DFT results

Cd2SnSiAs4 in I-4 by r²SCAN+rVV10 → calculated least direct gap 0.57 eV
BaSiP2 in C2/c by DFT-HSE06 → calculated least direct gap 1.45 eV
Cu3Mg2AsO6 in R-3c by DFT-HSE06 → calculated least direct gap 2.57 eV
Sc2Ge2O7 in P21/m by DFT-HSE06 → calculated least direct gap 5.53 eV, calculated band gap with spin-orbit coupling 5.47 eV
antiperovskite Mg3SbN by DFT-HSE06 → calculated least direct gap 1.56 eV [experimental value: Mg3SbN (Pm-3m): smallest direct gap 1.3 eV (film, 295 K, optical absorption onset)]
wolframite-type MgWO4 in P2/c by DFT-HSE06 → calculated least direct gap 4.94 eV [experimental value: band gap 4.06 eV (wolframite, direct, optical absorption)]
chalcopyrite CuGaS2 by DFT-r2SCAN → calculated least direct gap 1.25 eV [experimental value: band gap 2.4 eV (chalcopyrite, direct)]
orthorhombic perovskite NdGaO3 by DFT-HSE06 (remark: 4f levels left out) → calculated least direct gap 5.67 eV, calculated band gap with spin-orbit coupling 5.60 eV [experimental value: smallest direct gap 6.29 eV (generalized ellipsometry), band gap 3.8 eV (single crystal)]
KBaPO4 in Pnma by DFT-HSE06 → calculated least direct gap 6.91 eV, calculated band gap with spin-orbit coupling 6.91 eV
CuZn2GaS4 in I-42m by DFT-HSE06 → calculated least direct gap 2.63 eV
MgZn2P2 in P-3m1 by DFT-HSE06 → calculated least direct gap 2.15 eV
SrBON in P21/c by DFT-HSE06 → calculated least direct gap 4.81 eV, calculated band gap with spin-orbit coupling 4.77 eV